Simulation summary

| crystal | symmetry | system | theory | remark | result | observed |
|---|---|---|---|---|---|---|
| tetragonal GeF<sub>4</sub> | I4/mmm, tetragonal | - | PBE+D3(BJ) | doubtful | c 9.023 Å | - |
| trigonal Mg<sub>4</sub>GeSiO<sub>8</sub> | P3m1, trigonal | -1.6% uniaxial strain along [0001] | GGA-PBEsol | - | electron effective mass 0.41 mₑ | - |
| tetragonal TiSn<sub>3</sub>O<sub>8</sub> | I-42m, tetragonal | - | LDA | - | computed bandgap 2.23 eV | - |
| cubic CsSnBr3 | Pm-3m | -1% uniaxial strain along [110] | HSE06@PBE | - | computed bandgap 1.21 eV | - |
| B1 PbTe | - | - | GFN1-xTB (tight binding) | - | volume per atom 30.2 Å3/atom | volume = 33.90 Å³/atom (diffraction) |
| GdNi5 | P6/mmm | +3% uniaxial strain along [11-20] | GGA-PBEsol | - | average transverse strain -0.866 % | - |
| orthorhombic CoNiGe<sub>2</sub> | Pmn2<sub>1</sub>, orthorhombic | +2% biaxial strain in the (001) plane, other dimensions held | PET-OMAD-S (machine-learned potential) | - | E<sub>strained</sub> − E<sub>unstrained</sub> 11.40 meV per atom; average in-plane stress (tensile positive) 6.775 GPa | - |
| Zn2GeSiN4 | P21 | - | GGA-PBE | - | volume per atom 11.1 Å3/atom | - |